Computed values

compound & space group & method & remark & result & lab value \\
\hline
OsSbTe & P2₁/c & DFT-HSE06 & - & computed smallest direct gap 1.97 eV; computed band gap with SOC 1.50 eV & - \\
LiLaSe₂ & P2₁/c & DFT-HSE06 & - & computed smallest direct gap 2.52 eV; computed band gap with SOC 2.16 eV & - \\
Cu₂NiSnO₄ & C2/m & DFT-r2SCAN & - & computed smallest direct gap 1.06 eV & - \\
Magnéli phase V₅O₉ & - & DFT-HSE06 & - & computed smallest direct gap 0.82 eV & band gap 0.2 eV \\
tungsten(VI) oxide & R3c & DFT-HSE06 & - & computed smallest direct gap 3.53 eV & WO3 (P21/c): smallest direct gap 3.5 eV (direct optical gap, photoelectrochemical) \\
SiSe2 & Fdd2 & DFT-HSE06 & - & computed smallest direct gap 3.27 eV; computed band gap with SOC 3.11 eV & SiSe2 (phase not stated): band gap 2.4 eV \\
Ga₇Ru(BF₄)₈ & P1 & r²SCAN0 & - & computed smallest direct gap 4.19 eV; ρ_calc 3.01 g/cm3; energy above the convex hull of competing phases 124 meV atom⁻¹ & - \\
SrAl₂Te₂Se₂ & Cccm & DFT-HSE06 & - & computed smallest direct gap 3.32 eV; computed band gap with SOC 2.83 eV & - \\
Dy₃Al₅O₁₂ & Ia3̄d & HSE06+D3 & 4f levels left out & computed smallest direct gap 6.26 eV; computed band gap with SOC 6.22 eV & - \\
M-type lutetium tantalate & - & DFT-HSE06 & - & computed smallest direct gap 5.90 eV & - \\
NiC₆ON₂H₄Cl₂ & P2/c & DFT-HSE06 & - & computed smallest direct gap 2.84 eV & - \\
CuCrAs₂S₆ & C2/c & DFT-HSE06 & - & computed smallest direct gap 1.73 eV & - \\
Ge3Te2Se & P-3m1 & DFT-HSE06 & - & computed smallest direct gap 0.42 eV & - \\
delafossite AgScO₂ & - & DFT-HSE06 & - & computed smallest direct gap 4.16 eV; computed band gap with SOC 3.53 eV; ρ_calc 5.54 g/cm3; energy above the convex hull of competing phases -28 meV atom⁻¹ & optical gap 3.8 eV (powder, diffuse reflectance) \\
Y₆UO₁₂ & R3̄ & DFT-HSE06 & - & computed smallest direct gap 3.78 eV & - \\
barium nitridoborate & P2₁2₁2₁ & DFT-HSE06 & - & computed smallest direct gap 3.74 eV; computed band gap with SOC 3.55 eV & - \\
lithium pyroarsenate & P1̄ & DFT-HSE06 & - & computed smallest direct gap 6.09 eV; computed band gap with SOC 6.05 eV; ρ_calc 3.16 g/cm3; energy above the convex hull of competing phases -4 meV atom⁻¹ & - \\
Sr₃MgTe₄ & P4/mmm & DFT-HSE06 & - & computed smallest direct gap 2.14 eV & - \\
Cd₂ZnSe₃ & Imm2 & DFT-HSE06 & - & computed smallest direct gap 1.65 eV; computed band gap with SOC 1.53 eV; ρ_calc 5.42 g/cm3; energy above the convex hull of competing phases 8 meV atom⁻¹ & Cd2ZnSe3 (alloy, P63mc): band gap 1.99 eV (295 K, photoluminescence) \\
PbGa2Te4 & Cccm & DFT-HSE06 & - & computed smallest direct gap 1.43 eV; computed band gap with SOC 1.01 eV & - \\
C5A3 (pentacalcium trialuminate) & - & DFT-HSE06 & - & computed smallest direct gap 6.01 eV; ρ_calc 3.05 g/cm3; energy above the convex hull of competing phases 2 meV atom⁻¹ & density 3.067 g/cm³ (X-ray density) \\
moganite (silica) & - & DFT-HSE06 & - & computed smallest direct gap 8.02 eV & SiO2 (P42/mnm): optical gap 8.75 eV (single crystal, 290 K, optical absorption threshold) \\
Ag₂SiS₃ & Cmc2₁ & DFT-HSE06 & - & computed smallest direct gap 2.82 eV & - \\
MgZn₂S₃ & Cmc2₁ & DFT-HSE06 & - & computed smallest direct gap 3.84 eV & - \\